Simulation summary

monoclinic TiAl2O5 (Cc, no. 9) by r²SCAN+rVV10 => calculated smallest direct gap 3.74 eV
KCuTe (P63/mmc) by HSEsol => calculated band gap 1.63 eV
trigonal SnCs2F6 (P-3m1, no. 164) by HSE06 => volume per atom 20.2 A^3/atom
SrAcNI2 (C2/m) by r²SCAN+rVV10 => volume per atom 33.6 A^3/atom
tetragonal CrNiIO6 (P42nm, no. 102) by r²SCAN+U => largest site-resolved magnetic moment 2.41 μ_B, J_s 0.00 T, lowest energy among non-FM spin configurations, referenced to FM -5.4 meV per magnetic atom
rhombohedral Pt3Ni3Mn2 (R-3m, no. 166) by r2SCAN => D_calc 13.58 g/cm3, energy above the lowest-energy combination of other phases 47 meV/atom, crystal binding energy relative to isolated atoms 5.06 eV per atom, density of states at the Fermi level 0.43 per eV per atom
BaVO3 (Pm-3m) by r²SCAN+rVV10 => largest site-resolved magnetic moment 0.87 μ_B, J_s 0.19 T, abs(P(E_F)) 100 %, lowest energy among non-FM spin configurations, referenced to FM 13 meV per magnetic atom
tetragonal BeSiSe3 (I-42d, no. 122) by r²SCAN+rVV10 => calculated band gap 2.46 eV
BeAlVO4 (C2/m) by PBE => elastic shear modulus 111 GPa, Young's modulus of elasticity 280 GPa
Ba2AgO2Cl (R-3m) by r2SCAN => ε_∞ (r2SCAN) 3.55
antiperovskite SnCr3N by PBE => formation energy from the elements -0.13 eV per atom
trigonal TiNa2O2 (P-3m1, no. 164) by r2SCAN => volume per atom 13.9 A^3/atom
tetragonal SrRb2P4O12 (I-4, no. 82) by r2SCAN => formation energy from the elements -2.60 eV per atom
FeVO4 (Cmcm) by PBE+U => volume per atom 12.4 A^3/atom; vs experiment: volume = 11.86 Å³/atom (diffraction)
Li3Tc3Ir4Ag2 (P-6m2) by r2SCAN => net spin moment 0.00 Bohr magnetons per atom
rhombohedral P4O9 (R-3, no. 148) by r²SCAN+D4 => formation energy from the elements -2.03 eV per atom
cubic PtLu (Pm-3m, no. 221) by r2SCAN => D_calc 15.57 g/cm3, energy above the lowest-energy combination of other phases 46 meV/atom, crystal binding energy relative to isolated atoms 6.34 eV per atom, density of states at the Fermi level 0.48 per eV per atom
orthorhombic MnSiB (Cmcm, no. 63) by HSE06 => calculated band gap 0.00 eV
rhombohedral SnPdBr6 (R3, no. 146) by HSE06 => calculated band gap 0.79 eV
orthorhombic CaGe2F6 (Pnnm, no. 58) by PBE => formation energy from the elements -2.73 eV per atom
monoclinic V2O3F (Pc, no. 7) by r²SCAN+U fit to orders => magnon bandwidth from energy mapping 190 meV, D_sw (energy-mapping method) 123 meV Å²
PrZnGa (P-6m2) by r2SCAN (remark: 4f moments left out) => net spin moment 0.00 Bohr magnetons per atom
MoGaB (Cmcm) by r2SCAN => volume per atom 11.6 A^3/atom
Na2CdSe2 (Pnma) by r2SCAN => ε_∞ (r2SCAN) 5.12